[MACE-MPA-0 (machine-learned potential)] tetragonal CoNi5 (#123), uniaxially strained by +0.8% along [110]: E_strain = 0.362 meV atom⁻¹, axial stress under uniaxial loading (tensile positive) = 1.334 GPa
[HISS] CsRbHOCl (P1), +1.5% biaxial strain in the (001) plane: wavenumber of the lowest-lying optical phonon at the Brillouin zone centre (negative if imaginary) = 34.87 cm⁻¹
[TPSS] tetragonal Ti2CuB2 (#127): V/N = 10.6 Å³ per atom
[r²SCAN] monoclinic Sr2MnZnO2S2 (#8): lattice parameter a = 6.816 Å, unit-cell edge length b = 3.940 Å, c-axis length = 11.61 Å, theoretical density = 4.173 g/cm³, ⟨d_NN⟩ = 2.157 Å, β angle of the conventional unit cell = 90.09 °
[PET-OMAD-S (machine-learned potential)] orthorhombic In4BSb5 (#44) (remark: without LO-TO splitting): highest phonon wavenumber at q = 0 (without LO–TO splitting) = 518 cm⁻¹
[HSE06] Ruddlesden-Popper dibarium stannate (#139), ε_biax = -0.8% in the (001) plane: calculated band gap = 4.45 eV
[vdW-DF2] tetragonal LaScIr (#129): calculated band gap = 0.00 eV
[r²SCAN] orthorhombic Cu2HgSnSe2Te2 (#42), uniaxially strained by +0.5% along [010]: lattice parameter a = 8.623 Å, unit-cell edge length b = 8.601 Å, c-axis length = 11.86 Å, theoretical density = 6.489 g/cm³, ⟨d_NN⟩ = 2.534 Å, shortest Cu–X distance (X in the first shell) = 2.449 Å
[r²SCAN] tetragonal ordered SrS0.2Se0.8 (#139), at 4 gigapascals (remark: without LO-TO splitting): highest phonon wavenumber at q = 0 (without LO–TO splitting) = 253 cm⁻¹
[MACE-MPA-0 (machine-learned potential)] tetragonal MgRuAs (#129) (remark: without LO-TO splitting): highest phonon wavenumber at q = 0 (without LO–TO splitting) = 261 cm⁻¹
[r²SCAN] trigonal PbZn3SSe3 (#156): electron effective mass = 0.81 m₀
[r²SCAN] CaYZn2 (Fm-3m): density of states within about 0.2 eV of the Fermi energy = 0.571 states/eV per atom, mean Fermi velocity ⟨v_F⟩ = 5.543 10⁵ m/s, isotropically averaged Drude plasma energy = 5.082 eV, ρ_0λ averaged over transport directions = 11.91 10⁻¹⁶ Ω m²
[mBEEF] AuZn (P-6m2), on the lattice of AuAl: density of states within about 0.2 eV of the Fermi energy = 0.379 states/eV per atom
[PBEsol] monoclinic Hg2InAlBr4 (#8): V/N = 32.3 Å³ per atom
[HSE06] tetragonal CaMgAu2 (#123), +1.2% [100]/[001] shear strain: density of states within about 0.2 eV of the Fermi energy = 0.357 states/eV per atom, mean Fermi velocity ⟨v_F⟩ = 8.761 10⁵ m/s, E_strain = 0.243 meV atom⁻¹, stress in shear = 0.291 GPa
[r2SCAN+SOC] tetragonal Ti2Ru3RhAl2 (#123): calculated band gap = 0.00 eV
[PET-MAD-S 1.6 (machine-learned potential)] AuSn (P2/m): E_form = 0.06 eV per atom [experiment: AuSn (nickel arsenide structure, P63/mmc): formation enthalpy = -31 kJ/mol, or -0.16 eV/atom]
[PBEsol] cubic indium mononitride, ε_biax = +0.8% in the (001) plane: V/N = 15.5 Å³ per atom [experiment: unstrained InN (P63mc): volume = 15.39 Å³/atom (diffraction)]
[r²SCAN] rhombohedral Y2Pt3Cu (#166): ρ(300 K) = 25.6 uOhm cm
[rVV10] rhombohedral Lu2PbI2 (#166): second-order elastic constant C33 = 36.36 GPa, second-order elastic constant C44 = 11.67 GPa, polycrystalline Poisson's ratio ν (Hill average) = 0.269
[HSE06] cubic ordered Ta3Se0.5S0.5 (#200): incompressibility = 195 GPa
[PBEsol] VS (P-6m2): density of states within about 0.2 eV of the Fermi energy = 0.720 states/eV per atom, mean Fermi velocity ⟨v_F⟩ = 3.614 10⁵ m/s, polycrystalline shear modulus in the Voigt-Reuss-Hill approximation = 132.5 GPa, E_VRH = 321.6 GPa, second-order elastic constant C11 = 323.5 GPa, second-order elastic constant C12 = 96.71 GPa
[vdW-DF2] cubic KSrBi (#216): polycrystalline Poisson's ratio ν (Hill average) = 0.264, polycrystalline longitudinal sound velocity = 2.835 km/s, transverse elastic wave velocity in the polycrystal = 1.605 km/s, Debye temperature (elastic) = 147.0 K
[r²SCAN] monoclinic elemental silicon (#11): V/N = 20.7 Å³ per atom [experiment: Si (Fd-3m): volume = 20.02 Å³/atom (diffraction)]